When SiO2N (space group I41/amd, no. 141) is calculated with r2SCAN meta-GGA, the computed E_gap is 6.3 eV.
When MoCuO4-III (space group P-1, no. 2) is calculated with r2SCAN meta-GGA, the mass density is 5.56 g/cc and the cohesive energy per atom is 5.13 eV atom⁻¹.
We ran r2SCAN meta-GGA on Rh2PtO4 (space group P2/m, no. 10) and found that its mass density is 9.77 g/cc, its decomposition energy (negative if stable) is 124 meV per atom, its cohesive energy per atom is 4.68 eV atom⁻¹ and its Fermi-level density of states is 0.37 per eV per atom.
We ran r2SCAN meta-GGA on AlSrSbTe4 (space group C2/m, no. 12) and found that its volume is 38 Å3/atom.
We ran HSE06 hybrid DFT on BeSrP4O12 (space group C2, no. 5) and found that its computed direct band gap is 7.18 eV, its mass density is 2.57 g/cc and its decomposition energy (negative if stable) is 46 meV per atom.
We ran r2SCAN meta-GGA on InI (space group Cmcm, no. 63) and found that its volume is 38 Å3/atom. Experimentally, InI (Cmcm) has a volume of 37.20 Å³/atom (diffraction).
When PdNi2Br6 (space group P-31m, no. 162) is calculated with r2SCAN+rVV10, the formation energy per atom is -0.6 eV atom⁻¹.
We ran r2SCAN meta-GGA on tetragonal PtO and found that its volume is 13 Å3/atom. In the lab, it shows a volume of 12.34 Å³/atom (diffraction).
We ran r2SCAN+U on Fe2O9P2 (space group P-1, no. 2) and found that its formation energy per atom is -1.9 eV atom⁻¹.
We ran r2SCAN+U on Ba2OsMoO6 (space group Fm-3m) and found that its magnetic moment per atom is 0.0 μB/atom.
We ran GGA-PBE on K2CaMgSb2 (space group Ibam) and found that its formation energy per atom is -0.7 eV atom⁻¹.
When MnBr (space group R-3m, no. 166) is calculated with r2SCAN+U+rVV10, the volume is 25 Å3/atom.